compound; space group; system; measured; functional; remark; result
Mn2SeTe; P3m1; -; -; optB88-vdW; not the ground state; mean atomic volume 28.5 Å^3/atom
C5H13N3O3; P-1, No. 2; -; volume 9.02 Å³/atom (120 K, diffraction); r²SCAN+rVV10; -; mean atomic volume 8.6 Å^3/atom
Cs2NiCl5; P4/mmm; -; -; HISS; -; net spin moment 0.00 μB/atom
CoLaPSi; P4/nmm, No. 129; -; -; hybrid DFT (HSE06); -; lowest q = 0 optical phonon frequency ν_opt (minus sign if imaginary) 65.92 cm⁻¹
PtIrNi; P3m1; -; -; DFT-PBEsol; -; ΔEf 0.08 eV per atom
Al3Co2W3; P-62m, No. 189; +2.4% biaxial strain in the (11-20) plane, other dimensions held; -; r²SCAN+SOC; -; "average DOS within approximately ±0.2 eV of the Fermi level 0.633 states/eV per atom; energy relative to the unstrained structure 24.12 meV/atom; mean biaxial stress (tension positive) 10.64 GPa"
LiTe2V; P6_3/mmc, No. 194; -; -; PBEsol+DMFT; -; "largest paramagnetic-state d-shell local moment at long times 0.355 μ_B; maximum equal-time d-shell moment 2.077 μ_B"
SnSb3; I4/mmm; -; -; WC; doubtful: it includes the strain energy of another functional's geometry; ΔEf 0.00 eV per atom
SSe7Sn3Ta; P3m1, No. 156; -; -; SCAN+rVV10; -; average DOS within approximately ±0.4 eV of the Fermi level 0.207 states/eV per atom
RhTi; P4/mmm, No. 123; +2% biaxial strain in the (001) plane, other dimensions held; unstrained RhTi (phase not stated): band gap 0 eV (a metal, no gap); HSEsol; -; calculated bandgap energy 0.00 eV
Zn2PN3; Cmc21; +1% biaxial strain in the (001) plane; -; hybrid DFT (HSE06); -; "calculated smallest direct gap 4.927 eV; energy relative to the unstrained structure 2.610 meV/atom; mean biaxial stress (tension positive) 3.890 GPa"
CoRh3Bi4P4; P1; -1% biaxial strain in the (100) plane; -; DFT-PBEsol; -; "energy relative to the unstrained structure 3.137 meV/atom; mean biaxial stress (tension positive) -2.598 GPa"
AgMgScSe3; Cm, No. 8; on the lattice of MgAgGaSe3; -; DFT-PBEsol; doubtful; harmonic mean of the directional hole effective masses 1.151 m₀
Al3BiCd; P2_1/m, No. 11; -; -; AM05; -; average DOS within approximately ±0.2 eV of the Fermi level 0.444 states/eV per atom
MoNbTaW; P4/nmm, No. 129; -; -; DFT (r2SCAN); -; "average DOS within approximately ±0.4 eV of the Fermi level 0.728 states/eV per atom; E − E(P4mm ordering) 1.070 meV/atom"
Ac2I2Si; P-3m1, No. 164; -; -; r²SCANh; -; calculated smallest direct gap 0.946 eV